Computed values

Crystal & Symmetry & Case & Method & Remark & Result & lab value \\
\hline
NbTi3O8 & Pmm2 & +2.4% biaxial strain in the (010) plane & PBE & - & volume 18.2 Å³/atom & - \\
ordered Mg0.25Zn0.75O & P3m1 & - & r²SCAN & - & calculated smallest direct gap 1.669 eV & Mg0.25Zn0.75O (alloy, P63mc): band gap 3.83 eV (film, optical absorption) \\
YGaO3 & R32 & R32-type order, 71% pairs of dissimilar atoms & PBEsol & - & lattice constant a 5.396 Å; lattice constant c 14.25 Å; density 5.731 g/cm³; mean distance to the nearest neighbour 2.062 Å & - \\
zinc silicon nitride (ZnSiN2) & P3m1 & (0001) in-plane biaxial strain of +2.25%, no out-of-plane cell relaxation & PBE & - & mean distance to the nearest neighbour 1.811 Å; shortest distance from Zn to its first shell of neighbours 1.979 Å; longest distance from Zn to its first shell of neighbours 2.158 Å & - \\
barium chloride (BaCl2) & Pnma & (100)-plane biaxial strain: -1.5% & PBEsol & - & longest distance from Cl to its first shell of neighbours 3.780 Å; strain normal to the (100) plane 1.505 % & - \\
AlBN2 & P-4m2 & (001)-plane biaxial strain: -1.2% & r²SCAN & - & volume 7.9 Å³/atom & - \\
Ge2BiSbTe5 & P1 & P1-type order, 56% pairs of dissimilar atoms & r²SCAN & doubtful & hole mass (harmonic mean over directions) 0.191 m_e & - \\
L12 MgAg3 & - & - & PBE & - & density of states within about 0.2 eV of the Fermi level 0.297 states/eV per atom; mean Fermi velocity 12.02 10⁵ m/s; shear modulus (Hill average) 27.40 GPa; Young's modulus (Hill average) 73.58 GPa; elastic constant C11 96.92 GPa; elastic constant C12 68.57 GPa & - \\